We ran PBEsol on TiAu2 (I4/mmm, No. 139) (-1.5% biaxial strain parallel to (110)) and found that its volume is 16.2 Å³ per atom. In experiments on unstrained TiAu2 (I4/mmm), the volume is 16.74 Å³/atom (diffraction).

We ran PBEsol on PdCuPTe2 (Cmc2_1, No. 36) and found that its volume is 21.3 Å³ per atom.

When ordered Ga0.75Al0.25As0.75Sb0.25 (R3m, No. 160) is calculated with N12, the volume is 23.9 Å³ per atom.

When Y2Ga2Ti2N (I4/mmm) is calculated with PBEsol, the volume is 21.3 Å³ per atom.

When Y2Pt4ZnGa3 (P-4m2, No. 115) (under uniaxial strain of -2.4% in the [110] direction) is calculated with mBEEF, the volume is 17.7 Å³ per atom.

We ran HSE06 on Nb8Re (I4/mmm, No. 139) and found that its volume is 17.4 Å³ per atom.

When Ge2N2O (Cmc2_1, No. 36) (under uniaxial strain of -1% in the [010] direction) is calculated with PET-OMat-S (machine-learned potential), the volume is 14.1 Å³ per atom. In the lab, unstrained Ge2N2O (Cmc21) shows a volume of 13.68 Å³/atom (diffraction).

When lithium carbodiimide (Li2CN2) (I4/mmm, No. 139) is calculated with LDA, the volume is 11.0 Å³ per atom. Experiment gives it a volume of 11.78 Å³/atom (diffraction).

When Cd4ZnSTe4 (Cm) is calculated with PET-OMAD-S (machine-learned potential), the volume is 30.7 Å³ per atom.

When Ti2SnN (P6_3/mmc, No. 194) is calculated with PET-OMat-S (machine-learned potential), the volume is 14.6 Å³ per atom.

We ran r2SCAN on BeCdHg4Zn2Te8 (Cm, No. 8) and found that its volume is 32.0 Å³ per atom.

When CdZnSeTe (R3m) is calculated with SG4, the volume is 28.0 Å³ per atom.

We ran PET-OMat-S+D3(BJ) (machine-learned potential) on titanite-type CaGe2O5 (C2/c, No. 15) (-1.2% biaxial strain parallel to (100)) and found that its volume is 11.4 Å³ per atom. In the lab, unstrained CaGe2O5 (P1) shows a volume of 11.28 Å³/atom (diffraction).

When Ta3Mo5 (Imm2) (at 8 GPa) is calculated with HSE12s, the volume is 15.8 Å³ per atom.

We ran r2SCAN on bismuth orthoniobate (BiNbO4) (Cmc2_1, No. 36) and found that its volume is 13.9 Å³ per atom. Experiment gives BiNbO4 (P-1) a volume of 13.55 Å³/atom (diffraction).

When cubic barium plumbate (Pm-3m, No. 221) is calculated with PBEsol, the volume is 15.7 Å³ per atom. Experimentally, BaPbO3 (C2/m) has a volume of 15.47 Å³/atom (diffraction).

When Ba2Sc2O5 (Pbam) (at 4 GPa) is calculated with r2SCAN, the volume is 15.2 Å³ per atom.

We ran PBEsol on ordered Hg0.5Zn0.5Se0.5Te0.5 (Cc, No. 9) and found that its volume is 28.0 Å³ per atom.

We ran PET-MAD-S 1.6+D3(BJ) (machine-learned potential) on HgAl2Po4 (I-4, No. 82) (+1% biaxial strain parallel to (001)) and found that its volume is 35.1 Å³ per atom.

We ran PBEsol on CaInGaTe4 (I-4) and found that its volume is 32.0 Å³ per atom.

When rocksalt gallium(III) nitride (Fm-3m, No. 225) (+0.75% biaxial strain parallel to (110)) is calculated with r²SCAN+rVV10, the volume is 9.4 Å³ per atom. Experiment gives unstrained GaN (P63mc) a volume of 11.52 Å³/atom (diffraction).

When alpha-oxygen (C2/m, No. 12) (initial space group C2/c) is calculated with LDA, the volume is 14.7 Å³ per atom.

When NiPd2Sn4 (Cm, No. 8) is calculated with MACE-MPA-0 (machine-learned potential), the volume is 20.3 Å³ per atom.

We ran MACE-MPA-0 (machine-learned potential) on V7Ru (I4/mmm, No. 139) and found that its volume is 13.5 Å³ per atom.